With r2SCAN+rVV10, we obtain for Mo3S4SeTe (Cm) a m_e* of 0.63 mₑ.
With PBEsol+D3(BJ), we obtain for a Si dopant on a P site (SiP) (next to 2 P) in HgP4 (P2_1/c) (on 1 of 24 sublattice sites) (remark: doubtful: it includes the strain energy of another functional's geometry) a substitution energy E_sub of 0.28 eV.
With DFT (PBE), we obtain for the (010) face of GeSiO4 (Pc) (21.4 Å slab) a surface energy per unit area of 1.37 J m-2.
With DFT (PBE), we obtain for the (100) face of NbW2Si6 (C2/m) (12.0 Å slab) a mean distance to the closest neighbouring atom of 2.579 Å, an extent of the slab's atomic coordinates along the surface normal of 10.42 Å and a minimum interatomic distance of 2.514 Å.
With PET-MAD-S 1.6 (machine-learned potential), we obtain for SnSi3C4 (P-43m) a formation energy of 0.03 eV/atom.
With DFT (r2SCAN), we obtain for the (11-20) surface of SrGaAl2As (P3m1) (8.5 Å film) a surface energy per unit area of 0.63 J m-2.
With DFT (PBE), we obtain for a sheet of InGaSe3 a density of electronic states g(E) within roughly 0.4 eV on either side of the Fermi level of 0.044 states/eV per atom.
Calculations on a two-dimensional crystal of CdCl2-type NiCl2 (2-layer) with r2SCAN0 yield a theoretical energy band gap of 5.86 eV. Experiment gives bulk NiCl2 (R-3m) a band gap of 4.7 eV (single crystal, 100 K, photoconductivity).
With PBE+D3, we obtain for Al3PAs2 (I-4m2) a hole effective mass m_h* harmonically averaged over directions of 0.275 mₑ.
With PET-OMat-S (machine-learned potential), we obtain for Ag substituting for Pt (site 3 of 4) in Pt2PbO4 (P-1) (1 in 8) a substitution energy E_sub of 0.92 eV.
With DFT (LDA), we obtain for a Cd dopant on an Al site (CdAl) (site 2 of 2) in InGa3Al2N6 (P3m1) (on 1 of 6 sublattice sites) (remark: doubtful: it includes the strain energy of another functional's geometry) a substitution energy E_sub of 5.20 eV.
With PBEsol+D3(BJ), we obtain for a neutral vacant Si site (VSi) (site 2 of 2) in α-Si3N4 (P31c) (28-atom host supercell) a theoretical widest band gap in the vicinity of the Fermi level of 3.519 eV and a theoretical E_gap (HOMO-LUMO) of 0.000 eV. Experimentally, undoped Si3N4 (P31c) has an optical gap of 5.6 eV (powder, diffuse reflectance edge).